Calculated properties

Ga2Te5 (Cc)
functional: DFT-HSE06
calculated least direct gap with spin-orbit coupling: 1.15 eV
expt.: Ga2Te5 (I4/m): smallest direct gap 1.36 eV (film, optical absorption corrected for scattering)

CePO4 (P21/c)
functional: SCAN
spin moment of Ce: 0.95 μB

MnNi2Pd6 (C2/m)
functional: r2SCAN with spin–orbit coupling
magnetic anisotropy constant: 0.17 MJ/m³
magnetic anisotropy energy: 0.044 meV per magnetic atom
magnetic anisotropy field: 0.58 T
magnetic hardness parameter: 0.64
bound on the energy product: 102 kJ/m³

β-Ca3N2
functional: HSE06 with spin–orbit coupling
undoped conductivity over relaxation time (a, 900 K): 0.00034 ×10¹⁸ per Ω m s
undoped conductivity over relaxation time (c, 900 K): 0.00054 ×10¹⁸ per Ω m s

SrY2O4 (Cmcm), point defect O_i, in the growth that favours it most
functional: r2SCAN with HSE06 band edges
formation energy with Fermi level at valence band top (charge +1): 0.87 eV

InGaP2S8 (P222)
functional: r2SCAN+rVV10 and r2SCAN
electron polaron binding: 109 meV
electron polaron mass: 8.8 m_e

Ag2MgGeSe4 (I-4)
functional: r2SCAN+rVV10
rms displacement along one axis at 0 K (Ag): 0.059 Å
rms displacement along one axis at 0 K (Mg): 0.063 Å
rms displacement along one axis at 0 K (Ge): 0.043 Å
rms displacement along one axis at 0 K (Se): 0.048 Å

AgScSe2 (P212121)
functional: DFT-r2SCAN
rms displacement along one axis at 0 K (Ag): 0.056 Å
rms displacement along one axis at 0 K (Sc): 0.050 Å
rms displacement along one axis at 0 K (Se): 0.043 Å

monoclinic Ag3VO4, on the r2SCAN structure
functional: evGW0
calculated band gap: 2.4 eV

Ni4Au2Ge7 (C2/m), gold-197 Mössbauer spectra
functional: DFT-r2SCAN
quadrupole splitting (Au): -2.73 mm/s
field gradient Vzz (Au): -22.9 ×10²¹ V/m²
field gradient's asymmetry (Au): 0.90

Ag2Au2In (C2/c), 197Au Mössbauer spectrum
functional: DFT-r2SCAN
quadrupole splitting (Au): -0.60 mm/s
field gradient Vzz (Au): -4.97 ×10²¹ V/m²
field gradient's asymmetry (Au): 0.95

Hf3NiPt2Zn3 (P-62m)
functional: DFT-r2SCAN
field gradient Vzz (Hf): 10.7 ×10²¹ V/m²
field gradient's asymmetry (Hf): 0.84
quadrupole coupling size (Hf): 871 MHz
highest NQR line (Hf): 172 MHz

Ba2AgOsO6 (I4/m)
functional: DFT-r2SCAN
field gradient's asymmetry (Ag): 0.56

chalcopyrite AgInTe2, on the r2SCAN+rVV10 structure
functional: G0W0 and the Wannier-Mott model, for the lowest exciton, which may be dark or indirect
remark: with the binding by the Wannier–Mott model
calculated optical gap: 1.11 eV
expt.: band gap 0.96 eV (chalcopyrite)

film of GST124(0001) on calcium bromide (100)
functional: r2SCAN+rVV10 with HSE06 band edges
remark: this method missed its lab check
conduction offset (film less substrate): -1.81 eV

LaIrAl5 (P4/mmm), iridium-193 Mössbauer spectra
functional: DFT-r2SCAN
quadrupole splitting (Ir): 0.10 mm/s
field gradient Vzz (Ir): 0.65 ×10²¹ V/m²
field gradient's asymmetry (Ir): 0.00

MgMnRu2 (P4/mmm)
functional: r2SCAN with spin–orbit coupling
orbital moments (spins along c, Ru): 0.062 μB
orbital moments (spins along a, Mn): 0.027 μB
orbital moments (spins along a, Ru): 0.052 μB

Ce3NiPt2Pb2Sn (Amm2)
functional: DFT-r2SCAN
mean Bader charge (Ce): 1.48 e
mean Bader charge (Ni): -0.53 e
mean Bader charge (Pt): -1.53 e
mean Bader charge (Pb): -0.36 e
mean Bader charge (Sn): -0.14 e

o-MgB12C2, point defect H_i
functional: r2SCAN with HSE06 band edges
unpaired electrons (charge +1): 0.00
unpaired electrons (charge 0): 1
unpaired electrons (charge -1): 0.00

KIr2As2 (I4/mmm)
functional: DFT-r2SCAN
quadrupole coupling size (Ir): 235 MHz
highest NQR line (Ir): 117 MHz

CaRh2O6 (P-31m)
functional: DFT-r2SCAN
Curie Weiss temperature: 207 K

BaYCuS3 (Cmcm)
functional: GW (G₀W₀@r2SCAN)
calculated band gap: 2.5 eV

ZrAu (P4/nmm)
functional: DFT-r2SCAN
quadrupole coupling size (Au): 228 MHz
highest NQR line (Au): 114 MHz

NaAuP (C2/m)
functional: DFT-r2SCAN
quadrupole coupling size (Au): 697 MHz
highest NQR line (Au): 381 MHz